Computed values

Zr3Si5C8 (P-4), biaxial ε∥ = +1%, (100) plane by DFT-LDA -> lattice constant c 9.033 Å, density 4.352 g/cm³, mean distance to the nearest neighbour 1.944 Å, shortest distance from C to its first shell of neighbours 1.890 Å, longest distance from C to its first shell of neighbours 2.153 Å, strain normal to the (100) plane -1.156 %
Fe4CoNi3 (P4mm), biaxial ε∥ = +1.2%, (100) plane by DFT (PBEsol) -> lattice constant c 14.68 Å, density 8.694 g/cm³, mean distance to the nearest neighbour 2.420 Å, shortest distance from Fe to its first shell of neighbours 2.420 Å, longest distance from Fe to its first shell of neighbours 2.601 Å, strain normal to the (100) plane -0.711 %
ordered Cd0.6Hg0.4Te (R3m), biaxial ε∥ = +1%, (100) plane by DFT (PBE) -> lattice constant c 57.93 Å, density 6.189 g/cm³, mean distance to the nearest neighbour 2.877 Å, shortest distance from Cd to its first shell of neighbours 2.873 Å, longest distance from Cd to its first shell of neighbours 2.886 Å, strain normal to the (100) plane -0.920 %
Ba3SrTa2O9 (P63/mmc), -1.6% biaxial strain in the (10-10) plane by r2SCAN meta-GGA -> lattice constant c 15.64 Å, density 6.802 g/cm³, mean distance to the nearest neighbour 2.156 Å, shortest distance from Ba to its first shell of neighbours 2.767 Å, longest distance from Ba to its first shell of neighbours 3.086 Å [experiment: unstrained Ba3SrTa2O9 (P63/mmc): a = 6.079, c = 15.32 Å (diffraction)]
NaNbS2 (P63/mmc), -2.4% biaxial strain in the (10-10) plane by DFT (PBE) -> lattice constant c 13.92 Å, density 4.287 g/cm³, mean distance to the nearest neighbour 2.556 Å, shortest distance from Nb to its first shell of neighbours 2.489 Å, longest distance from Nb to its first shell of neighbours 2.517 Å, strain normal to the (10-10) plane 1.380 % [experiment: unstrained NaNbS2 (P63/mmc): a = 3.336, c = 14.52 Å]
Li2TaNbO6 (R-3), biaxial ε∥ = -1%, (10-10) plane by DFT (PBE) -> lattice constant c 13.71 Å, density 5.951 g/cm³, mean distance to the nearest neighbour 1.985 Å, shortest distance from O to its first shell of neighbours 1.983 Å, longest distance from O to its first shell of neighbours 2.001 Å, strain normal to the (10-10) plane 0.643 %
Pb2GaNbO6 (P4/mmm), biaxial ε∥ = +1%, (100) plane by DFT (PBEsol) -> lattice constant c 8.015 Å, density 8.810 g/cm³, mean distance to the nearest neighbour 2.112 Å, shortest distance from O to its first shell of neighbours 1.973 Å, longest distance from O to its first shell of neighbours 2.030 Å, strain normal to the (100) plane -0.674 %
dihydrogen monoxide (P4_2nm), +3.6% [001] uniaxial strain by r²SCAN+D3(BJ) -> lattice constant c 3.271 Å, density 1.674 g/cm³, mean distance to the nearest neighbour 0.984 Å, shortest distance from H to its first shell of neighbours 0.984 Å, longest distance from H to its first shell of neighbours 0.984 Å, mean transverse strain -1.299 % [experiment: unstrained H2O (ice Ih, P63/mmc): density = 0.92 g/cm³ (273 K)]
ordered InP0.6As0.4 (I-4m2), -0.5% [100] uniaxial strain by DFT (PBE) -> lattice constant c 30.28 Å, density 4.911 g/cm³, mean distance to the nearest neighbour 2.605 Å, shortest distance from P to its first shell of neighbours 2.591 Å, longest distance from P to its first shell of neighbours 2.597 Å, mean transverse strain 0.136 %
T′-lanthanum copper oxide, +0.5% [100] uniaxial strain by DFT (PBEsol) -> lattice constant c 12.48 Å, density 6.857 g/cm³, mean distance to the nearest neighbour 2.193 Å, shortest distance from Cu to its first shell of neighbours 1.976 Å, longest distance from Cu to its first shell of neighbours 1.991 Å, mean transverse strain -0.172 % [experiment: unstrained La2CuO4 (Cmce): density = 7.03 g/cm³ (single crystal, annealed in N2); unstrained La2CuO4 (tetragonal, I4/mmm): a = 3.81, c = 13.18 Å]
MnFe2Al (I4/mmm), biaxial ε∥ = +1.5%, (100) plane by DFT (PBEsol) -> lattice constant c 5.670 Å, density 7.180 g/cm³, mean distance to the nearest neighbour 2.421 Å, shortest distance from Al to its first shell of neighbours 2.425 Å, longest distance from Al to its first shell of neighbours 2.457 Å, strain normal to the (100) plane -0.770 %
Mn3IrN (P-4m2), -2.4% [100] uniaxial strain by DFT (PBE) -> lattice constant c 3.881 Å, density 10.84 g/cm³, mean distance to the nearest neighbour 2.058 Å, shortest distance from Mn to its first shell of neighbours 1.891 Å, longest distance from Mn to its first shell of neighbours 1.947 Å, mean transverse strain 0.529 %
Li2ClF (P4/mmm), -1.5% [100] uniaxial strain by DFT (PBE) -> lattice constant c 4.662 Å, density 2.170 g/cm³, mean distance to the nearest neighbour 2.331 Å, shortest distance from Li to its first shell of neighbours 2.331 Å, longest distance from Li to its first shell of neighbours 2.368 Å, mean transverse strain 0.269 %
ZrVC2 (R-3m), -1.2% [11-20] uniaxial strain by DFT (PBE) -> lattice constant c 15.39 Å, density 6.348 g/cm³, mean distance to the nearest neighbour 2.173 Å, shortest distance from C to its first shell of neighbours 2.133 Å, longest distance from C to its first shell of neighbours 2.302 Å, mean transverse strain 0.270 %
ZrO2 (P42/nmc), -1.5% biaxial strain in the (100) plane by DFT (PBE) -> lattice constant c 5.201 Å, density 6.015 g/cm³, mean distance to the nearest neighbour 2.079 Å, shortest distance from O to its first shell of neighbours 2.071 Å, longest distance from O to its first shell of neighbours 2.096 Å, strain normal to the (100) plane 1.193 % [experiment: unstrained ZrO2 (tetragonal, P42/nmc): a = 3.599, c = 5.193 Å (powder, XRD Le Bail refinement), density = 5.94 g/cm³]
NbMoN2 (P-3m1), biaxial ε∥ = +1.2%, (10-10) plane by DFT (PBE) -> lattice constant c 5.830 Å, density 8.466 g/cm³, mean distance to the nearest neighbour 2.207 Å, shortest distance from Mo to its first shell of neighbours 2.197 Å, longest distance from Mo to its first shell of neighbours 2.204 Å, strain normal to the (10-10) plane -0.852 %